DFT results

- w-AlN: PBEsol (remark: without LO-TO splitting) highest-frequency Γ mode without LO–TO splitting 714 cm-1 [expt.: AlN (F-43m): highest zone-centre phonon 646 cm⁻¹ (film, infrared spectroscopic ellipsometry)]
- NbSe2 (space group P63/mmc): GFN1-xTB (tight binding) (remark: without LO-TO splitting) highest-frequency Γ mode without LO–TO splitting 263 cm-1
- tetragonal RuIr (space group P4/mmm): PBEsol (remark: without LO-TO splitting) highest-frequency Γ mode without LO–TO splitting 179 cm-1
- ZrTaSi2 (space group R-3m): PBE (remark: without LO-TO splitting) highest-frequency Γ mode without LO–TO splitting 361 cm-1
- rutile SnO2 (space group P4_2/mnm): rigid-ion Morse (force field) (remark: without LO-TO splitting) highest-frequency Γ mode without LO–TO splitting 857 cm-1 [expt.: highest zone-centre phonon 773 cm⁻¹ (rutile (cassiterite), Raman)]
- alpha′-Ag3In (space group Pm-3m), uniaxially strained by +1% along [001]: MACE-MPA-0 (machine-learned potential) (remark: without LO-TO splitting) highest-frequency Γ mode without LO–TO splitting 132 cm-1
- cubic TiNiSi (space group F-43m): PBE (remark: without LO-TO splitting) highest-frequency Γ mode without LO–TO splitting 329 cm-1
- Sb2Te3, two-dimensional (2D) nanosheet, +0.5% in-plane biaxial strain: PET-MAD-S 1.6 (machine-learned potential) (remark: without LO-TO splitting) highest-frequency Γ mode without LO–TO splitting 178 cm-1